With SevenNet-l3i5 (machine-learned potential), we obtain for CuSnZn2O4 [C2/m] an enthalpy of formation of -1.08 eV per atom.
Calculations on PtPdSe4 [P21/c] (+1.6% uniaxial strain parallel to [001]) with PBEsol yield a maximum distance from Se to its first-shell neighbors of 2.458 angstrom and a mean transverse normal strain of -1.753 %.
With r2SCAN, we obtain for LiNb2O5 [Cmcm] a computed E_gap of 0.00 eV.
Calculations on Ba2SnTiO6 [P4/mmm] (at 4 GPa) with PBE yield a relative volume change of -2.535 %.
Calculations on InGa2AlO6 [R3] with MACE-MPA-0 (machine-learned potential) yield an arithmetic mean of the Voigt and Reuss shear moduli of 84.93 GPa, a VRH Young's modulus of 220.8 GPa, an elastic tensor component C11 of 334.8 GPa, an elastic tensor component C12 of 148.6 GPa, an elastic tensor component C13 of 103.8 GPa and an elastic tensor component C33 of 284.6 GPa.
Calculations on NaSb [P63/mmc] (started as wurtzite) with PBEsol+D3(BJ) (remark: doubtful) yield an average Fermi velocity of 3.320 10⁵ m/s.
Calculations on rutile tungsten(IV) oxide with PBE yield an enthalpy of formation of -1.91 eV per atom. In experiments on WO2 (P21/c), the formation enthalpy is -589.6 kJ/mol, or -2.037 eV/atom (298 K, Kubaschewski thermochemical tables).
With PBE, we obtain for Mn3FeSb4 [P2/m] a density of states N(E) averaged over approximately E_F ± 0.2 eV of 0.799 states/eV per atom, a spin polarization P close to the Fermi level of -27.09 % and a highest spin moment of any atom of 3.221 Bohr magnetons.
Calculations on PbSn4S5 [I4/mmm] ((001) biaxial strain, ε = +1.6%) with PBEsol yield an elastic strain energy of 5.796 meV/atom and an average of the two in-plane principal stresses (tension taken as positive) of 2.378 GPa.
Calculations on gadolinium(III) oxide [P-4m2] with PBEsol yield a ρ_calc of 7.574 g/cm^3, an average distance from each atom to its closest neighbor of 2.285 angstrom, a unit-cell edge length a of 3.784 angstrom, a lattice constant c of 5.549 angstrom and a shortest Gd nearest-neighbor distance of 2.240 angstrom. In the lab, Gd2O3 (phase not stated) shows a density of 7.41 g/cm³ (theoretical density).
With SevenNet-l3i5+D3(BJ) (machine-learned potential), we obtain for H4CaMgO4 [C2/m] an enthalpy of formation of -1.84 eV per atom.
With rev-vdW-DF2, we obtain for chromium diselenide [P-3m1] a density of states N(E) averaged over approximately E_F ± 0.2 eV of 0.578 states/eV per atom, an average Fermi velocity of 3.725 10⁵ m/s, a spin polarization P close to the Fermi level of 71.04 % and a highest spin moment of any atom of 2.480 Bohr magnetons.
With PBE+D3(BJ), we obtain for Sn2S3Se [Cm] (P3m1-type ordering) a computed E_gap of 0.82 eV.
Calculations on a sheet of NbSSe with GFN1-xTB (tight binding) yield a density of states N(E) averaged over approximately E_F ± 0.2 eV of 1.533 states/eV per atom.
With PBEsol, we obtain for WReS4 [P-6m2] (remark: doubtful: it includes the strain energy of another functional's geometry) an enthalpy of formation of -0.69 eV per atom.
Calculations on FeMoSi2 [P21] with PBEsol yield a V/N of 12.6 Å^3/atom.